Ti3Fe2Co4GaGe2(01-14) surface (No. 156)
functional: DFT-r2SCAN
surface energy: 2.10 J/m²

SiBAsO6 (No. 4)
functional: r²SCAN+rVV10
electrons' distance to the next band at their edge: 0.68 eV
holes' least distance to the next band, among the states near their edge: 0.00 eV
hole mass in the lightest direction: 11.08 mₑ
distance from the holes' edge to the other spin's: 0.00 eV
holes' distance to the next band at their edge: 0.02 eV

NiSbO4 (No. 65)
functional: DFT-r2SCAN
density: 6.48 g/cm³
energy above competing phases: 79 meV/atom
cohesive energy: 4.38 eV/atom
states at Fermi level: 0.23 per eV per atom

Mg5RhPd5Bi(001) surface (No. 129)
functional: DFT-r2SCAN
remark: on (001), S next to Bi and Pd, H to Rh
energy of H2S's fragments side by side in r2SCAN: -0.18 eV

Ca2Bi10O17 (P1)
functional: DFT-HSE06
calculated band gap: 3.47 eV

Li3InO3 (No. 148)
functional: an optimally tuned hybrid (PBE-based, with a spin-orbit correction)
calculated excess of the least direct gap over the band gap, by the optimally tuned hybrid: 0.18 eV

cubic BAs (No. 216)
functional: DFT-r2SCAN
volume: 13.7 Å³ per atom
experiment: volume = 13.63 Å³/atom (diffraction)

Ru3Zn (C2/m), (001) surface, sites: 2
functional: RPA, on RPBE's structures
adsorption energy of CO in the RPA: -0.07 eV

Na2Al2Si2Te2Se5S (No. 1)
functional: DFT-HSE06
calculated band gap: 2.66 eV

NiGa3(02-21) surface (No. 164), without spin polarization
functional: DFT-r2SCAN
remark: perhaps lowered by a distortion
surface energy: 1.15 J/m²

RhSbSe (No. 198)
functional: G0W0 with spin-orbit coupling
calculated band gap: 1.28 eV

CsBa2Sr2Ca2H5S4 (No. 139)
functional: DFT-r2SCAN
formation energy: -1.48 eV per atom

Be2SiC2(102) surface (No. 137)
functional: r²SCAN+rVV10
ionization energy: 3.76 eV

Ba2Ca6Rh (Fm-3m)
functional: r²SCAN+rVV10
bulk modulus: 15 GPa

BaLaBeO3F (No. 12)
functional: r²SCAN+rVV10
volume: 14.0 Å³ per atom

LaDyAl2O6 (Pmn21)
functional: DFT-r2SCAN
shear modulus: 124 GPa
Young's modulus: 308 GPa

B6O (R-3m), neutral B vacancy
functional: DFT-r2SCAN
change of the net moment by a vacancy: 1 μB

Zr5Ga3 (No. 193)
functional: DFT-r2SCAN
bulk modulus: 113 GPa

Ba24Mo7PoO48 (No. 2)
functional: r²SCANh
calculated band gap: 3.35 eV

LiCuSc2Se4 (No. 6)
functional: an optimally tuned hybrid with spin-orbit coupling
calculated band gap: 2.08 eV

ErNi4P2 (No. 136)
functional: DFT-r2SCAN
formation energy: -0.88 eV per atom

Sc2Tc (No. 139)
functional: DFT-r2SCAN
shear modulus: 13 GPa
Young's modulus: 38 GPa

Ba16LaCu7TaTe7O48 (No. 10)
functional: r²SCAN+U
bulk modulus: 121 GPa

Mg2Ti5N4(0001) surface (No. 164)
functional: the study of adsorption in HSE06 (starting from r²SCAN's structures)
adsorption energy of Cl by HSE06: -1.98 eV
adsorption energy of OH by HSE06: -1.67 eV
adsorption energy of Cl less that of OH by HSE06: -0.30 eV